| formula | space group | case | theory | result | observed |
|---|---|---|---|---|---|
| PSiW2 | P4mm | - | HSE06 hybrid DFT | Debye temperature (elastic) 531.1 K | - |
| InVO4 | I41/amd | - | r²SCAN+D3(BJ)-ATM | volume per atom 12 Å^3/atom | InVO4 (Cmcm): volume 13.53 Å³/atom (diffraction) |
| O2SnSr | Pmmn | - | DFT (PBEsol) | frequency of the lowest Γ-point optical mode (negative values denote imaginary frequencies) 43.94 cm^-1 | - |
| InGa3As2SbP | Pm | - | PET-MAD-S 1.6 (machine-learned potential) | polycrystalline longitudinal elastic wave velocity v_l 4.482 km s⁻¹; transverse elastic wave velocity in the polycrystal 2.565 km s⁻¹; Debye temperature (elastic) 289.9 K | - |
| LaZrZnCd | I4/mmm | - | r²SCAN+SOC | volume per atom 24 Å^3/atom | - |
| C4Cs2KPt2Rb | Cm | -1% biaxial strain in the (010) plane | r2SCAN meta-GGA | volume per atom 27 Å^3/atom | - |
| Sc2Se3 | P-3m1 | - | HSE06+D3(BJ) | calculated bandgap 1.9 eV | Sc2Se3 (Fddd): band gap 2.13 eV |
| α-lithium magnesium nitride | F-43m | - | r2SCAN meta-GGA | calculated density 2.470 g/cm3; mean NN distance 2.146 Å; unit-cell edge length a 4.955 Å; average nearest-neighbor distance at the 8-coordinate N site 2.146 Å | a = 4.97 Å (filled zincblende); LiMgN (antifluorite type): density 2.41 g/cm³ |
| FePt2Ni | C2/m | - | DFT (PBEsol) | unit-cell edge length a 5.376 Å; b lattice parameter 7.275 Å; c-axis length 2.694 Å; calculated density 15.90 g/cm3; mean NN distance 2.632 Å; Ni–neighbour distance averaged over the 12 closest atoms 2.652 Å | FePt2Ni (ferronickelplatinum, P4/mmm): density 15.39 g/cm³ |
| Mg3Pb3Se5Te | P3m1 | - | r2SCAN meta-GGA | conduction-band effective mass 0.66 m_e | - |
| GaSe3Y | P3m1 | - | PBE0 | calculated bandgap 1.7 eV | - |
| GeN2Ni | P63/mmc | - | r2SCAN meta-GGA | enthalpy of formation 0.5 eV per atom | - |